Formula; Space group; Theory; Remark; Calculated band gap [eV]; experiment
BaPdP2; Cmcm; HSE06; -; 0.00; -
CsZnSb; P-6m2; HSE06; -; 1.20; -
trigonal Cs3Sn2HO3; P-3m1, No. 164; HSE06; -; 2.25; -
tetragonal Li2BeO2; I-42d, No. 122; DD-r²SCANH; -; 10.53; -
double perovskite Ba2ScNbO6; -; r²SCANh; -; 4.07; -
tetragonal Ta3Ir7Cu10; P4/mmm, No. 123; GGA-PBE; -; 0.00; -
monoclinic K2CuFeBr6; P2_1/c, No. 14; r²SCAN+rVV10; -; 0.27; -
Ca5Si2N6; C2/m; HSE06; -; 3.45; -
tetragonal Ba2Mn2CoAs2O2; I4/mmm, No. 139; HSE06; -; 1.38; -
CuCd(OH)4; Pm; HSE06; -; 3.61; -
tetragonal LaCeNi4As4; P4/mmm, No. 123; r²SCAN; -; 0.00; -
monoclinic Ba2Co2O5; P2_1/c, No. 14; r²SCAN+U; -; 2.09; -
InAl4P5; Pna21; DD-RSH-CAM with spin-orbit coupling; -; 2.76; -
trigonal Sr3Mg9As8; P-3m1, No. 164; HSE06; -; 1.56; -
trigonal Nd2Mg3Te5; P3m1, No. 156; r²SCAN+rVV10; 4f levels left out; 0.00; -
ZrCuSiAs-type LaZnAsO; -; HSE06; -; 1.31; band gap 1.5 eV (tetragonal ZrCuSiAs-type, quoted from earlier work)